Calculated properties

Task: estimate the PBEsol result for hexagonal La₂O₃ (space group P3̄m1) (strained +3.6% in shear between [0001] and [112̄0]).
Answer: theoretical band gap Eg 3.7 eV
Experimentally, unstrained La2O3 (P-3m1) has a band gap of 5.5 eV (optical edge).